Calculated properties

- MgSc<sub>2</sub>HfO<sub>6</sub> [#148]: PET-OMAD-S (machine-learned potential) G<sub>VRH</sub> 74.72 GPa, Young's modulus (Voigt–Reuss–Hill average) 186.3 GPa, elastic stiffness c11 341.4 GPa, elastic stiffness c12 121.1 GPa, elastic stiffness c13 44.43 GPa, elastic stiffness c33 138.9 GPa
- VCoGe [#194], (0001)-plane biaxial strain: -1.6%: PET-OMAD-S (machine-learned potential) (remark: without LO-TO splitting) highest phonon wavenumber at q = 0 (without LO–TO splitting) 325 1/cm
- ordered Mg<sub>0.75</sub>Cd<sub>0.25</sub>B<sub>2</sub> [#191]: r²SCAN+D4 (remark: doubtful: it includes the strain energy of another functional's geometry) enthalpy of formation -0.02 eV/atom
- hexagonal diamond Si: r2SCAN meta-GGA average volume per atom 20.2 A^3/atom; vs experimental value: Si (Fd-3m): volume = 20.02 Å³/atom (298 K, diffraction)
- SbNO [Cc], -0.5% biaxial strain in the (001) plane: HSE06 hybrid DFT average volume per atom 20.7 A^3/atom
- La<sub>4</sub>N<sub>2</sub>Te<sub>3</sub> [#15]: r2SCAN meta-GGA average volume per atom 29.2 A^3/atom
- Y<sub>2</sub>InCu<sub>3</sub> [#99]: HSE03+SOC calculated bandgap 0.00 eV
- Ta<sub>3</sub>VC<sub>2</sub> [#6], using the Ta<sub>3</sub>NbC<sub>2</sub> cell parameters: DFT-LDA density of states N(E) averaged over approximately E<sub>F</sub> ± 0.2 eV 0.363 states/eV per atom
- Sc2CO [R-3m]: r²SCAN+rVV10 average volume per atom 13.4 A^3/atom
- Y<sub>3</sub>Pd<sub>2</sub>Cu [#123]: PET-OMat-S (machine-learned potential) average volume per atom 21.5 A^3/atom
- Rh2CuSi [P4/mmm]: HSE06 hybrid DFT calculated bandgap 0.00 eV
- BaZrF<sub>6</sub> [#225], using the SrZrF<sub>6</sub> cell parameters: DD-RSH-CAM calculated direct gap E<sub>g</sub>,dir 13.68 eV
- B2 CoHf [#221], using the CoIn cell parameters: WC density of states N(E) averaged over approximately E<sub>F</sub> ± 0.2 eV 1.081 states/eV per atom, Fermi velocity averaged over the Fermi surface 3.808 10⁵ m/s, spin polarization near the Fermi level -13.83 %, highest spin magnetic moment among all atomic sites 0.488 μ_B
- Ir<sub>4</sub>Pd [#87]: MS-PBEl calculated bandgap 0.00 eV
- CaLuZn [I4mm]: SevenNet-l3i5 (machine-learned potential) average volume per atom 26.9 A^3/atom
- YAl<sub>2</sub> [#191], (0001)-plane biaxial strain: +2%: r2SCAN meta-GGA lowest optical-branch frequency at the BZ center (negative for an imaginary mode) 166.4 1/cm
- orthorhombic WO<sub>3</sub> [#60], -1% [100] uniaxial strain: CHGNet 0.3.0 (machine-learned potential) average volume per atom 14.4 A^3/atom; vs experimental value: unstrained WO3 (P21/c): volume = 13.22 Å³/atom (diffraction)
- BaSr3Sb2O [I4mm]: DFT-LDA enthalpy of formation -1.75 eV/atom
- BaCuAgSnS<sub>3</sub>Se [#1]: SOGGA average volume per atom 23.9 A^3/atom
- V<sub>5</sub>Sn [#65]: PET-MAD-S 1.6 (machine-learned potential) G<sub>VRH</sub> 66.20 GPa, Young's modulus (Voigt–Reuss–Hill average) 176.0 GPa, Hill-averaged Poisson ratio 0.330, aggregate compressional wave velocity V<sub>P</sub> 6.048 km/s, v<sub>t</sub> (polycrystal) 3.050 km/s, θ<sub>D</sub>^el 417.3 K
- MgLa2HfO6 [R3]: mBEEF directionally averaged hole effective mass (harmonic mean) 1.196 m0
- Ca<sub>2</sub>Au [#64], -0.5% [100] uniaxial strain: r²SCAN+SOC calculated bandgap 0.00 eV
- Y<sub>3</sub>AuAl<sub>3</sub>Si<sub>2</sub> [#189]: optB88-vdW density of states N(E) averaged over approximately E<sub>F</sub> ± 0.2 eV 0.521 states/eV per atom
- MoO<sub>3</sub>-II, -1.5% [001] uniaxial strain: rVV10 (remark: without LO-TO splitting) highest phonon wavenumber at q = 0 (without LO–TO splitting) 994 1/cm; vs experimental value: unstrained MoO3 (Pnma): highest zone-centre phonon = 996 cm⁻¹ (298 K, b_u Mo-O1 stretch, infrared spectroscopy)
- ordered Cd<sub>0.25</sub>Hg<sub>0.75</sub>S<sub>0.75</sub>Se<sub>0.25</sub> [#160]: DFT (PBEsol) enthalpy of formation -0.28 eV/atom
- SnMoS<sub>2</sub>Se<sub>2</sub> [#187]: rSCAN (remark: doubtful: it includes the strain energy of another functional's geometry) enthalpy of formation -0.42 eV/atom
- HfTiHg [#129], using the HfTiAg cell parameters: HSE06 hybrid DFT density of states N(E) averaged over approximately E<sub>F</sub> ± 0.2 eV 0.659 states/eV per atom
- Au3Zn [I4/mmm]: r2SCAN meta-GGA average volume per atom 16.7 A^3/atom; vs experimental value: Au3Zn (Cmce): volume = 16.26 Å³/atom (diffraction)
- Hf3S4Se2 [Cm]: rVV10 average volume per atom 23.8 A^3/atom
- SrRh<sub>4</sub>P<sub>3</sub> [#123]: DFT (PBEsol) lowest optical-branch frequency at the BZ center (negative for an imaginary mode) 77.68 1/cm, phonon-limited basal-plane resistivity at 300 K 18.46 μΩ·cm, phonon-limited resistivity along the c axis at 300 K 39.48 μΩ·cm, λ 0.328, electron mean free path at 300 K 8.621 nm
- Rb2Na2SeTe [P4mm]: DFT (PBEsol) low-frequency dielectric constant 8.9
- Bi4S4I3Cl [P3m1]: r²SCAN+D3(BJ) average volume per atom 32.1 A^3/atom